{"compound": "2H-SiC", "system": "-1% biaxial strain in the (0001) plane", "method": "GFN1-xTB (tight binding)", "energy relative to the unstrained cell [meV/atom]": 3.542, "mean in-plane stress, positive in tension [GPa]": -5.082}
{"compound": "AcBr3", "space_group": "P63/m, #176", "method": "r²SCAN", "electron effective mass [m_e]": 0.80}
{"compound": "Al2InN3", "space_group": "P3m1, #156", "system": "+2% uniaxial strain along [11-20]", "method": "GLLB-SC", "calculated smallest direct gap [eV]": 2.170}
{"compound": "SrAl2HfO6", "space_group": "P4/mmm", "method": "SevenNet-l3i5 (machine-learned potential)", "elastic constant C44 [GPa]": 123.3, "Poisson's ratio (Hill average)": 0.246, "longitudinal speed of sound in a polycrystal [km/s]": 7.102, "transverse speed of sound in a polycrystal [km/s]": 4.123, "elastic Debye temperature [K]": 628.1}
{"compound": "Zn7SSe6", "space_group": "Imm2, #44", "method": "GGA-PBEsol", "hole mass (harmonic mean over directions) [m_e]": 0.243}
{"compound": "TaNb3VN5", "space_group": "R3m", "method": "r²SCAN", "lattice constant a [Å]": 3.084, "lattice constant c [Å]": 37.67, "density [g/cm³]": 9.323, "mean distance to the nearest neighbour [Å]": 2.156, "shortest distance from N to its first shell of neighbours [Å]": 2.062, "longest distance from N to its first shell of neighbours [Å]": 2.238}
{"compound": "NbWC2", "space_group": "R-3m, #166", "system": "on the lattice of TaNbC2", "method": "GGA-PBE", "mean distance to the nearest neighbour [Å]": 2.221, "mean distance from the W site to its 6 nearest neighbours [Å]": 2.217}
{"compound": "AgK5S3", "space_group": "P-62m, #189", "method": "GGA-PBE", "electron effective mass [m_e]": 0.32}
{"compound": "ordered In0.5Ga0.5AlS3", "space_group": "R3, #146", "method": "MACE-MPA-0+D3(BJ) (machine-learned potential)", "formation energy [eV/atom]": -0.89}
{"compound": "AlCuAu2", "space_group": "P-6m2, #187", "system": "at 4 GPa", "method": "r²SCAN", "lattice constant a [Å]": 2.886, "lattice constant c [Å]": 16.88, "density [g/cm³]": 13.21, "mean distance to the nearest neighbour [Å]": 2.594, "mean distance from the Au site to its 12 nearest neighbours [Å]": 2.846}
{"compound": "NdInOS", "space_group": "P4/nmm", "method": "GGA-PBEsol", "density [g/cm³]": 6.513, "mean distance to the nearest neighbour [Å]": 2.623, "lattice constant a [Å]": 3.939, "lattice constant c [Å]": 10.09, "mean distance from the In site to its 8 nearest neighbours [Å]": 2.966}
{"compound": "HfGe2SiO8", "space_group": "P3", "method": "GGA-PBE", "calculated smallest direct gap [eV]": 3.591}
{"compound": "delafossite InAgO2", "system": "-1% biaxial strain in the (0001) plane", "method": "PET-MAD-S 1.6 (machine-learned potential)", "volume [Å³/atom]": 14.5, "experimental value": "unstrained InAgO2 (R-3m): volume 14.63 Å³/atom (diffraction)"}
{"compound": "MgZnSi2N4", "space_group": "P21", "system": "+0.8% uniaxial strain along [100]", "method": "GGA-PBEsol", "electron effective mass [m_e]": 0.35}
{"compound": "RuTi", "space_group": "P-6m2, #187", "method": "SCAN", "density of states within about 0.2 eV of the Fermi level [states/eV per atom]": 0.883, "mean Fermi velocity [10⁵ m/s]": 4.118}
{"compound": "CaZrO3", "space_group": "R-3", "method": "vdW-DF-cx", "remark": "doubtful: it includes the strain energy of another functional's geometry", "energy relative to the Pm-3m structure [meV/atom]": -165.6}